As measured, Sr2ZnWO6 (Fm-3m) has a volume of 12.59 Å³/atom (diffraction). r2SCAN gives Sr2ZnWO6 in Fm-3m a volume of 12.6 A^3/atom.
PBE predicts that HfNbN2 in C2/m (+2.4% uniaxial strain along [100]) has an electronic density of states near the Fermi level (within about 0.2 eV) of 0.343 states/eV per atom, an E(ε) − E(0) of 7.359 meV per atom and an applied uniaxial stress (σ > 0 for tension) of 8.582 GPa.
GFN1-xTB (tight binding) gives Si₂CGe in P4̄m2, tetragonal (under biaxial strain of -2% in the (001) plane) (remark: without LO-TO splitting) a highest Γ-point phonon frequency of 514 1/cm.
In experiments on Ag2CrO4 (Pnma), the volume is 13.99 Å³/atom (diffraction). r2SCAN gives Ag2CrO4 in Cmcm a volume of 13.8 A^3/atom.